Calculated properties

When AgRhS2 (space group P3m1) is calculated with PBEsol+DMFT, the calculated band-gap energy is 1.0 eV.
Experimentally, CdS (P63mc) has a band gap of 2.5 eV. When wurtzite CdS (space group P63mc) is calculated with r2SCAN+D3(BJ)-ATM, the calculated band-gap energy is 1.7 eV.
When the W-Pd compound WPd2 (space group Immm) (ε_biax = +3% in the (001) plane, all other strains zero) is calculated with HSE06 hybrid DFT, the calculated band-gap energy is 0.0 eV.
When the tungsten iridium silicide WIr2Si2 (space group P-3m1) is calculated with r2SCAN+rVV10, the calculated band-gap energy is 0.0 eV.
We ran HISS on the yttrium aluminum silicide Y2AlSi2 (space group Immm) and found that its calculated band-gap energy is 0.0 eV.
When Tl3InP2As2 (space group C2) is calculated with r2SCAN meta-GGA, the calculated band-gap energy is 0.0 eV.
We ran evGW0@PBEsol on Si2ClF5 (space group I4mm) and found that its calculated band-gap energy is 7.7 eV.
We ran RS-DDH on the magnesium zinc selenide MgZnSe2 (space group R3m) ((0001)-plane biaxial strain: -2.4%) and found that its calculated band-gap energy is 3.0 eV.
When TeOBr2I2 (space group C2/m) is calculated with r2SCAN+rVV10, the calculated band-gap energy is 0.0 eV.
When the Zr-W compound Zr5W (space group C2/m) is calculated with HISS, the calculated band-gap energy is 0.0 eV.
When the strontium cadmium antimonide Sr2CdSb2 (space group Cmc21) is calculated with HSE06 hybrid DFT, the calculated band-gap energy is 1.2 eV.
When As2O2Te (space group I4/mmm) is calculated with DFT-LDA, the calculated band-gap energy is 0.0 eV.
We ran HSE06 hybrid DFT on SnSiO4 (space group I-4) and found that its calculated band-gap energy is 5.2 eV.
We ran LAK on the Hf-Rh-Ga compound HfRh6Ga (space group P4/mmm) and found that its calculated band-gap energy is 0.0 eV.
We ran HSE06 hybrid DFT on the magnesium cadmium zinc oxide MgCdZnO3 (space group Cm) and found that its calculated band-gap energy is 2.4 eV.
We ran DFT-LDA on In3AlAs4 (space group P-43m) (on the lattice of In3AlSb4) and found that its calculated band-gap energy is 0.0 eV.